{"formula": "LiSbS₂", "sg": "P3̄m1", "xc": "PET-MAD-S 1.6+D3(BJ) (machine-learned potential)", "E_f [eV/atom]": -0.80}
{"formula": "ScSbGe₂Te₂", "sg": "P4mm", "xc": "PBEsol", "E_f [eV/atom]": -0.36}
{"formula": "Ca₂ZnO₂Cl₂", "sg": "I4/mmm", "case": "at 15 GPa", "xc": "PBEsol", "lowest Γ-point phonon frequency excluding acoustic modes (imaginary reported as negative) [cm⁻¹]": 129.7}
{"formula": "HfZrNb₂O₈", "sg": "Pmm2", "case": "+1% biaxial strain in the (001) plane", "xc": "PET-MAD-S 1.6 (machine-learned potential)", "strain energy [meV/atom]": 3.832, "mean biaxial stress (tension positive) [GPa]": 5.637}
{"formula": "VNbCN", "sg": "R3m", "case": "-2.4% biaxial strain in the (0001) plane", "xc": "PBE", "cell volume per atom [Å³/atom]": 9.8}
{"formula": "In₂SnO₅", "sg": "Pnma", "xc": "HSE06@PBE", "calculated band gap [eV]": 2.45}
{"formula": "NaCl-type zirconium monophosphide", "xc": "PBEsol", "D(E) averaged from about 0.2 eV below to about 0.2 eV above EF [states/eV per atom]": 0.457, "mean Fermi speed [10⁵ m/s]": 7.857, "Voigt–Reuss–Hill shear modulus [GPa]": 85.02, "Hill-averaged Young's modulus [GPa]": 214.0, "elastic stiffness coefficient c11 [GPa]": 376.4, "elastic stiffness coefficient c12 [GPa]": 33.44}
{"formula": "LiFeP", "sg": "P4/nmm", "case": "+1.5% uniaxial strain along [110]", "measured": "unstrained LiFeP (P4/nmm): a = 3.696 Å (single crystal)", "xc": "PBEsol", "cell length a [Å]": 3.687, "volumetric mass density [g/cm^3]": 3.925, "mean NN distance [Å]": 2.339, "minimum distance from Fe to its nearest neighbors [Å]": 2.202, "maximum first-shell bond length around iron [Å]": 2.202, "avg. transverse strain εT [%]": -0.274}
{"formula": "CoAgAl₂", "sg": "P4/mmm", "case": "-3.6% biaxial strain in the (001) plane", "xc": "PBEsol", "lowest Γ-point phonon frequency excluding acoustic modes (imaginary reported as negative) [cm⁻¹]": 82.74}
{"formula": "manganese(IV) oxide (MnO₂)", "sg": "P4₂nm", "case": "-1% biaxial strain in the (001) plane", "measured": "unstrained MnO2 (P42/mnm): volume = 9.24 Å³/atom (diffraction)", "xc": "PET-OMat-S+D3(BJ) (machine-learned potential)", "cell volume per atom [Å³/atom]": 9.5}
{"formula": "hexagonal Li3P", "sg": "P63/mmc", "case": "+1% biaxial strain in the (0001) plane", "xc": "r²SCAN", "calculated band gap [eV]": 1.15}
{"formula": "Mg₂Pb₂As₃P", "sg": "R3m", "xc": "PET-MAD-S 1.6 (machine-learned potential)", "Voigt–Reuss–Hill shear modulus [GPa]": 19.72, "Hill-averaged Young's modulus [GPa]": 51.58, "elastic stiffness coefficient c11 [GPa]": 78.01, "elastic stiffness coefficient c12 [GPa]": 37.41, "elastic stiffness coefficient c13 [GPa]": 23.73, "elastic stiffness coefficient c33 [GPa]": 77.30}
{"formula": "Sn2ZrTiO6", "sg": "Amm2", "case": "-1.5% biaxial strain in the (001) plane", "xc": "PBE", "strain energy [meV/atom]": 5.147, "mean biaxial stress (tension positive) [GPa]": -3.730}
{"formula": "ZrGe₃O₈", "sg": "Cmmm", "xc": "LDA", "bulk elastic modulus [GPa]": 238}
{"formula": "YPdGaO4", "sg": "I4mm", "xc": "MACE-MPA-0 (machine-learned potential)", "E_f [eV/atom]": -1.90}
{"formula": "In₆NSb₅", "sg": "P4̄m2", "xc": "r²SCAN", "D(E) averaged from about 0.4 eV below to about 0.4 eV above EF [states/eV per atom]": 0.127}
{"formula": "Pb₂ZrNbO₆", "sg": "P4/mmm", "case": "+3% uniaxial strain along [001]", "xc": "TPSS", "cell volume per atom [Å³/atom]": 14.3}
{"formula": "sodium lanthanum titanate (NaLaTi₂O₆)", "sg": "Amm2", "xc": "MACE-MPA-0 (machine-learned potential)", "cell volume per atom [Å³/atom]": 12.0}
{"formula": "GdPt₂Ga₂", "sg": "P4/nmm", "xc": "PBE+U", "net magnetization [Bohr magnetons per atom]": 0.00}
{"formula": "L10 AuCu", "sg": "P4/mmm", "case": "-0.5% biaxial strain in the (001) plane", "xc": "PBEsol", "lowest Γ-point phonon frequency excluding acoustic modes (imaginary reported as negative) [cm⁻¹]": 141.1}
{"formula": "InSbTe₃", "case": "ultrathin sheet", "xc": "AM05", "remark": "doubtful", "electron affinity (EA) [eV]": 4.41}
{"formula": "cubic perovskite strontium titanium trioxide", "measured": "smallest direct gap = 3.75 eV (cubic perovskite, Γ-Γ)", "xc": "PBEsol", "calculated minimum direct band gap [eV]": 2.192}
{"formula": "stannic sulfide (SnS₂)", "case": "ultrathin sheet, +0.75% biaxial strain in its plane", "xc": "HSE06@PBE", "calculated band gap [eV]": 2.36}
{"formula": "ordered NbAs₀.₁₂₅P₀.₈₇₅", "sg": "C2", "xc": "MACE-MPA-0 (machine-learned potential)", "Voigt–Reuss–Hill shear modulus [GPa]": 106.4, "Hill-averaged Young's modulus [GPa]": 271.3}
{"formula": "ordered Sc₀.₅Al₀.₅N", "sg": "P3m1", "xc": "PET-OMAD-S (machine-learned potential)", "remark": "without LO-TO splitting", "highest phonon wavenumber at q = 0 (without LO–TO splitting) [cm⁻¹]": 665}
{"formula": "β-carborundum", "case": "-2.4% uniaxial strain along [001]", "measured": "unstrained SiC (3C (zinc blende), F-43m): highest zone-centre phonon = 797.5 cm⁻¹ (292 K, FTIR reflectance)", "xc": "EDIP (force field)", "remark": "without LO-TO splitting", "highest phonon wavenumber at q = 0 (without LO–TO splitting) [cm⁻¹]": 1122}
{"formula": "ordered MnSe₀.₂₅Te₀.₇₅", "sg": "P4mm", "case": "+1% biaxial strain in the (001) plane", "xc": "LDA", "largest local magnetic moment (spin contribution) [μ_B]": 3.423}
{"formula": "GeSi8C", "sg": "Imm2", "xc": "PBEsol", "cell volume per atom [Å³/atom]": 18.2}
{"formula": "NbMn₇O₁₂", "sg": "Cm", "xc": "PBE+U", "cell volume per atom [Å³/atom]": 11.3}
{"formula": "SbTe₄", "sg": "P4/mcc", "case": "on the lattice of NbTe4", "xc": "LDA", "remark": "without LO-TO splitting", "highest phonon wavenumber at q = 0 (without LO–TO splitting) [cm⁻¹]": 157}
{"formula": "TiZrGe", "sg": "Cmcm", "case": "-2.4% biaxial strain in the (001) plane", "xc": "PBEsol", "maximum first-shell bond length around titanium [Å]": 3.322, "strain perpendicular to the (001) plane [%]": 1.718}
{"formula": "InGaSb2", "sg": "R-3m", "xc": "revPBE+D3(BJ)", "remark": "doubtful: it includes the strain energy of another functional's geometry", "E_f [eV/atom]": 0.01}